DFT results

* Sb2SSeTe (Cm), freestanding sheet, 1 monolayer: LDA (remark: doubtful) electron affinity (EA) 5.02 eV
* LaNiIn (P31m), Co substituting for Ni (6-fold site), 1 in 9: HSE06 DOS near E$_F$ (about ±0.4 eV) 0.591 states/eV per atom
* Al$_2$CoY, (001)-oriented film, ca. 14 Å thick, outermost aluminum exchanged for gallium: PBEsol DOS near E$_F$ (about ±0.2 eV) 0.660 states/eV per atom
* Al$_6$Cu$_3$Ni (P3m1, trigonal): PET-OMat-S (machine-learned potential) single-crystal elastic constant C44 56.59 GPa, ν$_H$ 0.268, aggregate compressional wave velocity V$_P$ 6.430 km s⁻¹, polycrystalline shear wave velocity 3.618 km s⁻¹, elastic-constant Debye temperature T$_D$ 491.1 K
* SrHSBr (P63mc), (11-20) surface, 11.7 Å film: PBEsol valence band maximum below the vacuum level 5.79 eV
* D019 Ti3Sn (P63/mmc), (10-11) surface, 3.4 Å film: r²SCAN DOS near E$_F$ (about ±0.2 eV) 1.464 states/eV per atom
* CdAuKS$_2$(010) (P2/c, monoclinic), 16.0 Å thick film: HISS calculated direct gap E$_g$,dir 3.585 eV
* Sc3GaO (Pm-3m), S substituting for O, 1 in 7: HSE06 substitutional energy 3.66 eV
* wurtzite GaP (P6$_3$mc, hexagonal), point defect Al$_\text{Ga}$, 1 of 24 replaced: r²SCAN calculated maximum gap around the Fermi energy 1.767 eV, calculated HOMO-LUMO gap 1.767 eV [experiment: GaP (P63mc): band gap = 2.19 eV (nanostructure, film, 10 K, photoluminescence excitation)]
* NiCo$_4$Ru$_5$ (P4/m, tetragonal): TM (remark: doubtful: it includes the strain energy of another functional's geometry) ΔE$_f$ 0.18 eV per atom
* Cs3KAc4Cl16 (R-3m): PET-MAD-S 1.6 (machine-learned potential) K$_0$ 26 GPa
* Pb$_5$S$_2$Te$_3$ (C2/m, monoclinic), point defect As$_\text{Te}$ (site 1 of 2), 1 of 9 replaced: r²SCAN length of lattice vector a 7.640 Å, b-axis lattice constant 4.453 Å, c-axis lattice parameter 18.28 Å, average nearest-neighbor distance at the 6-coordinate dopant site 2.995 Å, relative change in mean atomic volume -1.873 %
* GaZn$_2$Hf$_2$(100) (P4/mbm, tetragonal), 6.4 Å thick film: SevenNet-l3i5 (machine-learned potential) surface energy σ 1.29 J/m²
* SnPtRuSc(100) (I$\bar{4}$m2, tetragonal), 4.3 Å thick film: PBEsol+DMFT maximum dynamically screened moment of a d shell in the paramagnetic state 0.118 μ_B, largest instantaneous d-electron local moment 1.468 μ_B, quasiparticle mass renormalization 1.159
* Al$_3$Sc$_4$N$_7$ (C2/m, monoclinic), neutral point defect V$_\text{Al}$ (site 2 of 2), supercell size: 42 atoms, reference: pure elements: MACE-MPA-0 (machine-learned potential) E$_{form}$ 6.05 eV
* Ni$_2$Y$_2$O$_5$ (P4$_2$/m, tetragonal): HSE06 mass density 6.102 g/cm³, average nearest-neighbor distance 1.983 Å, length of lattice vector a 6.239 Å, c-axis lattice parameter 5.247 Å, Y–neighbour distance averaged over the 8 closest atoms 2.386 Å